Calculated properties

| Crystal | Symmetry | Functional | Volume [A^3/atom] | experimental value |
|---|---|---|---|---|
| Al2 O5 Ta1 | #14 | r2SCAN | 9.3 | - |
| MgSiO3 | Pnma | r2SCAN | 10.0 | MgSiO3 (Pbca): volume 10.41 Å³/atom (diffraction) |
| TaSi | C2/m | r2SCAN | 15.5 | - |
| B1 Ga2 | #3 | r2SCAN | 15.4 | - |